DFT results

formula	space group	system	method	remark	result	experiment
stibivanite (Sb$_2$VO$_5$)	C2/c	ferromagnetic	DFT-PBEsol	-	maximum site-projected spin moment 0.646 Bohr magnetons	-
KGdTe$_2$	R-3m	-	TM	-	maximum site-projected spin moment 6.759 Bohr magnetons	-
BaVO3	Pm-3m	-1.5% uniaxial strain along [111]	DFT (LDA)	doubtful	maximum site-projected spin moment 0.000 Bohr magnetons	-
RbFeO$_6$I	P312	external pressure of 20 GPa	SCAN	-	maximum site-projected spin moment 1.636 Bohr magnetons	-
GdNaS2	R-3m	-	DFT-HSE06	-	maximum site-projected spin moment 6.862 Bohr magnetons	-
Pb$_2$CoTeO$_6$	R-3	-	TASK	-	maximum site-projected spin moment 2.699 Bohr magnetons	Pb2CoTeO6 (monoclinic ordered double perovskite, P21/c): ordered moment 2.43 μB (for Co, 5 K, neutron powder diffraction)
copper molybdate-III	-	-	HISS	not the ground state	maximum site-projected spin moment 0.802 Bohr magnetons	-
BaLa$_2$FeO$_6$	R-3	-	rSCAN	-	maximum site-projected spin moment 1.907 Bohr magnetons	-
TmCsTe$_2$	R-3m	using the TmTlTe$_2$ cell parameters	HSEsol	-	maximum site-projected spin moment 1.978 Bohr magnetons	-
Sr$_2$VS$_4$	I4/mmm	-	DFT-HSE06	-	maximum site-projected spin moment 1.465 Bohr magnetons	-
Ba$_2$CoOsO$_6$	I4/mmm	-	DFT-HSE06	not the ground state	maximum site-projected spin moment 3.017 Bohr magnetons	-
UPd2Si2	I4/mmm	+3.6% biaxial strain in the (001) plane, other dimensions held	DFT-PBEsol	doubtful: the result may have an error that comes from the set-up or the analysis	maximum site-projected spin moment 2.036 Bohr magnetons	unstrained UPd2Si2 (I4/mmm): ordered moment 1.96 μB (powder, for U, 4.2 K, neutron diffraction)
MgCoZn$_2$O$_6$	R3	external pressure of 5 GPa	WC	-	maximum site-projected spin moment 1.135 Bohr magnetons	-
Na$_2$FeBr$_4$	Cmmm	UUD spin structure	DFT-HSE06	-	maximum site-projected spin moment 3.639 Bohr magnetons	-
Mn$_2$PbAl	P4/mmm	-	HSE03	doubtful: the cells may differ in a second way, such as a distortion that only some of them made, so their differences needn't come from the stated change	maximum site-projected spin moment 3.997 Bohr magnetons	-
NiRhF$_6$	R-3	-	DFT-r2SCAN	-	maximum site-projected spin moment 1.788 Bohr magnetons	-
MgAg$_2$MnO$_4$	P2/m	(001)-plane biaxial strain: -0.75%	DFT-r2SCAN	-	maximum site-projected spin moment 2.667 Bohr magnetons; E(ε) − E(0) 1.136 meV per atom; direction-averaged in-plane stress σ$_{ip}$ (positive for tension) -2.092 GPa	-
NiB$_2$SiO$_6$	R-3	-	DFT-r2SCAN	-	maximum site-projected spin moment 1.713 Bohr magnetons	-
WNi$_7$	Fm-3m	+0.8% strain applied along the [111] axis	LDA (VWN)	doubtful	maximum site-projected spin moment 0.000 Bohr magnetons	-
CrFBr2	Immm	on the lattice of CrFCl2	DFT-HSE06	-	maximum site-projected spin moment 2.941 Bohr magnetons	-
PtPd$_5$Ni$_6$	Pmm2	-	DFT-PBEsol	-	maximum site-projected spin moment 0.799 Bohr magnetons	-
BaCu$_3$O$_4$	Cmmm	-2.25% strain applied along the [100] axis	DFT-PBEsol	doubtful	maximum site-projected spin moment 0.172 Bohr magnetons; E(ε) − E(0) 4.779 meV per atom	-
KCrF$_6$	R-3	120° spiral spin structure	DFT-r2SCAN	-	maximum site-projected spin moment 0.849 Bohr magnetons; E − E(FM start) 0.581 meV per Cr atom	-
MnS$_6$F$_2$	C2/m	ferromagnetic	DFT-r2SCAN	-	maximum site-projected spin moment 4.456 Bohr magnetons	-